SrMg2Zn2 (I4/mmm, tetragonal) by PET-MAD-S 1.6 (machine-learned potential) => shear modulus (Hill average) 16.24 GPa, Young's modulus (Hill average) 42.48 GPa, elastic constant C11 44.13 GPa, elastic constant C12 32.67 GPa, elastic constant C13 31.44 GPa, elastic constant C33 52.95 GPa
CoFe, (110) film, about 8 Å thick by r2SCAN meta-GGA => calculated band gap 0.00 eV
Y2Sc3GaN6 (C2/m, monoclinic), neutral scandium vacancy (VSc) (site 1 of 2), 36-atom cell by r²SCAN+D3(BJ) (remark: doubtful: the moment doesn't fit the electron count, so bands are partly filled on this k-mesh) => net spin moment of the cell 1.889 μB, largest spin moment on one atom 0.171 μB
FeIr2Ni8 (110) (C2/m, monoclinic), 10.3 Å film by vdW-DF => work function 4.57 eV
K2NaGaAs2, (010) film, about 7 Å thick by TASK => ionization energy 1.70 eV
SrAg2Zn (11-20) (R3m, rhombohedral), 4.5 Å film by HSE06 hybrid DFT => calculated band gap 0.00 eV
TlTaSe3 (001) (Pnma, orthorhombic), 14.7 Å film by r²SCAN+D3(BJ)-ATM => calculated smallest direct gap 0.594 eV
Mg14ZrAl (Amm2, orthorhombic) by GGA-PBEsol => lattice constant a 10.15 Å, lattice constant b 6.146 Å, lattice constant c 11.16 Å
Ga4PAsSb2 (R3m, rhombohedral), neutral phosphorus vacancy (VP), 32-atom cell by GGA-PBEsol (remark: doubtful: a label or description may not fit the structure that was computed) => density of states within about 0.4 eV of the Fermi level 0.225 states/eV per atom
Sr3RhN3 (P6_3/m, hexagonal), neutral strontium self-interstitial (Sr_i), 28-atom cell by r2SCAN meta-GGA => largest shift of a host atom 0.514 Å
Pb2CdI6 (P-31m, trigonal), sheet, 2 layers by TASK => ionization energy 6.71 eV
BaGeAs2 (110) (I-42d, tetragonal), 13.2 Å film by HSE06 hybrid DFT => electron affinity 2.91 eV
Rb2CuCl2Br2 (110) (Cmce, orthorhombic), 9.8 Å film by GGA-PBEsol (remark: doubtful) => magnetic moment 0.14 μB per atom
Pb10S9Se (C2/m, monoclinic), neutral sulfur vacancy (VS) (site 3 of 5), 40-atom cell by HSE06 hybrid DFT => mean outward shift of the defect site's first shell of neighbours -0.059 Å, largest shift of a host atom 0.244 Å
cubic perovskite BaNbO3 (Pm-3m, cubic), niobium-site antimony (SbNb), 1 in 7 by r2SCAN meta-GGA => density of states within about 0.4 eV of the Fermi level 0.222 states/eV per atom
Ga2TeSe (Pnma, orthorhombic) by TASK (remark: doubtful: the cells may be in different spin or electronic states, so their differences needn't come from the stated change) => electron effective mass 0.36 electron masses
CdSn3Zn2O6 (Cm, monoclinic), neutral zinc antisite on the tin site (ZnSn) (site 3 of 3), 24-atom cell by rVV10 => calculated widest gap near the Fermi level 0.844 eV, calculated gap between filled and empty levels 0.844 eV
Sr2Au2Bi (110) (Cmmm, orthorhombic), 9.0 Å film by r2SCAN meta-GGA (remark: doubtful) => work function 2.54 eV
CaLa4Te5 (110) (I4/mmm, tetragonal), 12.7 Å film by HISS (remark: doubtful: it includes the strain energy of another functional's geometry) => surface energy 0.39 J/m²
ZrTiTe3 (100) (P2_1/m, monoclinic), 13.5 Å film by GGA-PBEsol => density of states within about 0.2 eV of the Fermi level 0.788 states/eV per atom
HgSe (100) (Pmn2_1, orthorhombic), 9.8 Å film by r2SCAN meta-GGA => ionization energy 5.34 eV; vs experiment: HgSe (F-43m): ionisation energy 5.8 eV (photoelectric threshold)
NbMoS3Se, selenium-site bromine (BrSe) in a sheet, 1 in 6 by DFT-LDA (remark: doubtful) => work function 5.85 eV
A15 Nb3Sn (Pm-3n, cubic) by PET-OMat-S (machine-learned potential) => volume 18.9 Å³ per atom; vs experiment: volume 18.42 Å³/atom (diffraction)
Ta3Mo5 (Cmmm), neutral Mo-on-Ta antisite (site 1 of 2), 32-atom cell by GGA-PBEsol => density of states within about 0.4 eV of the Fermi level 0.544 states/eV per atom